In2Sb2S3Se3 (space group R3m, rhombohedral) (-1% biaxial strain parallel to (0001)) was studied in PET-OMat-S+D3(BJ) (machine-learned potential), where its volume per atom equals 24.0 Å³/atom.
TiIr (space group Cmcm) was studied in DFT-r2SCAN, where its volume per atom equals 14.9 Å³/atom. Experimentally, TiIr (P4/mmm) has a volume of 14.74 Å³/atom (diffraction).
Within PET-OMat-S+D3(BJ) (machine-learned potential), Ca2SSe (space group P4/mmm, tetragonal) (+0.75% biaxial strain parallel to (001)) is found to have a volume per atom of 24.2 Å³/atom.
Zr3Pt6Fe2Co (space group C2/m) was studied in DFT-r2SCAN, where its volume per atom equals 15.6 Å³/atom.